Simulation summary

Compound  Space group  Case  Method  Volume [Å3/atom]  measured
matlockite (PbFCl)  P4/nmm  -1.5% biaxial strain in the (001) plane  SevenNet-l3i5 (machine-learned potential)  21  unstrained PbFCl (P4/nmm): volume = 20.40 Å³/atom (diffraction)